L10 TiHg (P4/mmm) was studied in DFT-LDA, where its bulk modulus equals 138 GPa. Within r²SCAN, YZrGa₃ (Cmcm, orthorhombic) is found to have a net moment of 0.00 μB/atom. Within r²SCAN, Ho₃Fe₂Ge₄ (C2/m, monoclinic) is found to have a shear modulus of 51 GPa and a Young's modulus of 130 GPa. Mn₃CoB₄ (Pm, monoclinic) was studied in r2SCAN+DMFT at 600 K with a fixed double counting, paramagnetic, where its paramagnet's gap by DMFT equals 0.0 eV, its largest instantaneous local moment along one axis by DMFT equals 2.18 μB and its paramagnet's largest lasting local moment along one axis by DMFT equals 1.16 μB. Ba₂InSbO₆ (Fm3̄m, cubic) was studied in r2SCANh, where its calculated least direct gap equals 2.64 eV, its calculated band gap with spin-orbit coupling equals 2.64 eV, its density equals 7.143 g/cm³ and its energy above competing phases equals -78 meV/atom. Experimentally, Ba2InSbO6 (tetragonal) has a density of 7.33 g/cm³. Within r2SCAN+U, Rb₂Ti₄O₉ (rubidium tetratitanate) (C2/m, monoclinic) is found to have a net moment of 0.00 μB/atom. Within r²SCAN, CuPS (Pbcn) is found to have a volume of 17.3 Å³/atom. Ti2TcFe (Fm-3m) was studied in r²SCAN, where its net moment equals 0.12 μB/atom. Na₂Ti₃O₇ (sodium trititanate) (P2₁/m, monoclinic) (compare: mixture) was studied in BEEF-vdW, where its formation energy in BEEF-vdW equals -2.791 eV per atom, its spread of the formation energy over BEEF-vdW's ensemble equals 0.256 eV per atom, its spread of the energy above the mixture of its competing phases equals 15 meV per atom and its share of the ensemble in which it lies below the mixture of its competing phases equals 66 %. Experimentally, it has a formation enthalpy of -3482 kJ/mol (298 K, Kubaschewski's thermochemical tables). Within r²SCAN, PtAg₂ (P3̄m1, trigonal) is found to have a net moment of 0.00 μB/atom. Within r2SCAN+rVV10, CuAu2NbTe4 (P-42m) is found to have a net moment of 0.00 μB/atom. LuAuIn (P-62m) was studied in r²SCAN, where its density equals 12.37 g/cm³, its energy above competing phases equals -59 meV/atom, its cohesive energy equals 4.18 eV/atom and its states at Fermi level equals 0.30 per eV per atom.